Calculated properties

With r2SCAN, we obtain for CuIn₃Pb₂Se₇ in Cm a static k value of 43.2.
With r2SCAN, we obtain for CaMg4Pd in Cmcm a mean atomic volume of 22.7 Å³/atom.
With r2SCAN+rVV10, we obtain for BeCu₂F₆ in Pnma a mean atomic volume of 11.0 Å³/atom.
With r2SCAN, we obtain for O₆TeTi₂ in P31m a computed EP at the smallest direct gap of 0.24 eV.
Calculations on MnP-type ruthenium monophosphide with r2SCAN yield a mean atomic volume of 13.5 Å³/atom.
In the lab, SrHCl (P4/nmm) shows a volume of 19.50 Å³/atom (diffraction). With r2SCAN, at 300 K with vibrations, we obtain for SrHCl (strontium hydride chloride) in P4/nmm a mean atomic volume at T = 300 K (r²SCAN, lattice vibrations included) of 20.17 Å³/atom.
With r2SCAN+rVV10, we obtain for BrHgRbSe in C222₁ a conduction-band effective mass of 0.46 m0.
Experimentally, BaZrO3 (Pm-3m) has a static permittivity of 43 (perovskite, 298 K). With r2SCAN, we obtain for cubic perovskite barium zirconium oxide a static k value of 54.3.
Calculations on TlNbO₃ (thallium metaniobate) in R3̄ with r2SCAN+U+rVV10 yield a ρ of 6.73 g/cm^3 and an energy above the convex hull of competing phases of 22 meV atom⁻¹.
With r2SCAN+rVV10, we obtain for As₇Cs₂Na in R3m a formation energy from the elements of -0.40 eV/atom.
Experimentally, BaCuFTe (P4/nmm) has a band gap of 2.3 eV (P4/nmm, 298 K, bulk). With HSE06, we obtain for BaCuFTe in P4/nmm a computed direct band gap of 1.90 eV.
Calculations on KCaCoH6 in F-43m with r2SCAN yield a ρ of 2.45 g/cm^3, an energy above the convex hull of competing phases of -2 meV atom⁻¹ and a cohesive energy (E_coh) of 2.84 eV/atom.
Calculations on LuS₄SbTl₂ in R3̄m with r2SCAN yield a mean atomic volume of 25.6 Å³/atom.
Calculations on Rb2NaTlI6 in Fm-3m with r2SCAN+rVV10 yield an electron DOS mass of 0.17 m0, an effective electron mass mn* in the direction of lowest mass of 0.19 m0, a largest principal value of the conduction-band effective mass tensor of 0.19 m0, an interband spacing to the next-higher band at the electron band edge of 3.90 eV, a density of states effective mass of holes mdh of 5.30 m0 and a smallest principal effective mass of holes of 1.33 m0.
Calculations on TaP (tantalum monophosphide) in I4₁md with r2SCAN yield an average C_abs/V of a small sphere in water (λ = 400–700 nm) of 10.1 μm² per μm³.
With PBE+D3, we obtain for NbO₂Cl (niobium dioxychloride) in Pnma a computed direct band gap of 2.94 eV.